crystal  space group  system  lab value  functional  remark  calculated bandgap energy [eV]
stannic sulfide  Pnnm  -  SnS2 (P-3m1): band gap 2.1 eV (n-type)  DFT (r2SCAN)  doubtful: the gap is so narrow that the bands may be crossed or inverted  0.07
CdZn₃Se₄  R3m  (112̄0) biaxial strain, ε = -1.2%  CdZn3Se4 (alloy, F-43m): band gap 2.46 eV (film, 15 K, photoluminescence)  hybrid DFT (HSE06)  -  1.88